DFT results

YSc2InN4 (I4/mmm), +2% uniaxial strain along [110]; DD-RSH-CAM; calculated direct band gap: 1.798 eV
SnGe₂ (P3̄m1), -0.5% biaxial strain in the (0001) plane; DFT (LDA); electronic density of states near the Fermi level (within about 0.2 eV): 0.035 states/eV per atom; strain energy: 0.560 meV atom⁻¹; average in-plane stress (σ_xx + σ_yy)/2 (tensile > 0): -0.720 GPa
InGa₃Al₂P₄As₂ (Cm); DFT-HSE06 (remark: doubtful: it includes the strain energy of another functional's geometry); alloy formation enthalpy from the Cm parent compounds Ga₂AlP₂As and In₂AlP₂As: 10.28 meV atom⁻¹
full-Heusler MnCo₂Al, +2.4% biaxial strain in the (111) plane; CHGNet 0.3.0 (machine-learned potential); strain energy: 11.25 meV atom⁻¹; average in-plane stress (σ_xx + σ_yy)/2 (tensile > 0): 6.441 GPa
NbRh₂ (Cmcm); DFT-PBEsol; electronic density of states near the Fermi level (within about 0.2 eV): 0.948 states/eV per atom; isotropic shear modulus μ (Hill approximation): 93.84 GPa; VRH-averaged elastic modulus E: 251.1 GPa; ν_H: 0.338; longitudinal sound velocity v_l (polycrystalline): 5.836 km s⁻¹; isotropic aggregate V_S: 2.889 km s⁻¹
LaY₃Ni₄ (Cm); LAK (remark: doubtful: it includes the strain energy of another functional's geometry); formation energy per atom: -0.25 eV per atom
Ba₂Fe₂OSe₂F₂ (I4/mmm); DFT-r2SCAN; cell volume per atom: 19.1 Å³/atom [observed: volume = 19.08 Å³/atom (293 K, diffraction)]
Pb₃Sn₂HgTe₆ (C2/m); vdW-DF-cx (remark: doubtful: it includes the strain energy of another functional's geometry); formation energy per atom: -0.28 eV per atom
TiMoN (Imma); PBEsol+DMFT; largest long-lived d-shell local moment in the paramagnetic state: 0.108 μB; largest instantaneous d-electron local moment: 1.734 μB; mass enhancement factor: 1.155
NiPdAg₂O₄ (P2/m), +2% biaxial strain in the (001) plane, other dimensions held; DFT-PBEsol; frequency of the lowest Γ-point optical mode (negative values denote imaginary frequencies): 37.99 cm^-1
lithium zinc phosphide (F4̄3m); rSCAN; calculated direct band gap: 2.148 eV
LaPtBiO6 (P312); DFT-PBEsol; cell volume per atom: 14.5 Å³/atom
Mg3MoAs4 (Pmn21); DFT-PBEsol; effective mass of electrons: 1.00 m_e
Cs₃Cl₂I (P3̄m1); DFT-HSE06; formation energy per atom: -1.96 eV per atom
Mo₈CrW (P1̄); DFT-r2SCAN; electronic density of states near the Fermi level (within about 0.2 eV): 0.601 states/eV per atom
tricalcium tungstate (P2₁/c), +2.4% biaxial strain in the (100) plane; DFT-PBEsol (remark: without LO-TO splitting); highest optical phonon frequency at Γ: 777 cm^-1 [observed: unstrained Ca3WO6 (P21/c): highest zone-centre phonon = 811 cm⁻¹ (powder, Raman)]
Ti₄PdHg (P4/mmm), on the lattice of Zr4PdHg; WC; electronic density of states near the Fermi level (within about 0.2 eV): 1.105 states/eV per atom
manganese aluminum (Pm3̄m); DFT (LDA); net magnetic moment μ: 0.90 μB/atom
BeCd₂Te₃ (P3m1), -1.2% biaxial strain in the (0001) plane; mBEEF; cell volume per atom: 30.3 Å³/atom
ordered ZnSe₀.₂₅S₀.₅Te₀.₂₅ (I4̄), -2% biaxial strain in the (100) plane; DFT-r2SCAN (remark: without LO-TO splitting); highest optical phonon frequency at Γ: 313 cm^-1
Zr₅Co₄Cu (P4/mmm); DFT-r2SCAN; cell volume per atom: 16.1 Å³/atom
KTlH₂Cl₄ (I422); vdW-DF2; formation energy per atom: -1.24 eV per atom
zincblende magnesium telluride, +1.6% uniaxial strain along [001]; DFT-r2SCAN (remark: without LO-TO splitting); highest optical phonon frequency at Γ: 240 cm^-1 [observed: unstrained MgTe (phase not stated): zone-centre TO phonon = 235 cm⁻¹ (300 K, Raman spectroscopy)]
Mg₂LaYSc₂Pt₄ (C222); PET-MAD-S 1.6 (machine-learned potential); isotropic aggregate V_S: 1.398 km s⁻¹; θ_D^el: 170.4 K
CuNb₂S₆ (P1̄); MACE-MPA-0 (machine-learned potential); cell volume per atom: 22.1 Å³/atom
FePb (Cmmm); SevenNet-l3i5 (machine-learned potential); highest Gamma-point phonon wavenumber of the calculated cell: 179.3 cm^-1
WCdAl₂ (I4/mmm); DFT-HSE06; electronic density of states near the Fermi level (within about 0.4 eV): 0.076 states/eV per atom; highest Gamma-point phonon wavenumber of the calculated cell: 351.2 cm^-1
Zr₂InN MAX phase, +0.75% uniaxial strain along [0001]; DFT-r2SCAN; calculated bandgap: 0.00 eV
Ru₂ZnAl₃ (Cmmm); vdW-DF3-opt1; formation energy per atom: -0.50 eV per atom
NaLaVO4 (P4/nmm), -1.5% uniaxial strain along [001]; HSE12 (remark: not the ground state); largest local magnetic moment (spin contribution): 0.773 μB; strain energy: 0.796 meV atom⁻¹; uniaxial tensile stress (negative in compression): -1.361 GPa
NiCu4 (I4/m), +2.4% biaxial strain in the (001) plane; EAM (force field) (remark: without LO-TO splitting); highest optical phonon frequency at Γ: 232 cm^-1
Zr₂AuCu (Cmmm); DFT (LDA); electronic density of states near the Fermi level (within about 0.2 eV): 1.026 states/eV per atom; mean Fermi velocity ⟨v_F⟩: 4.714 10⁵ m/s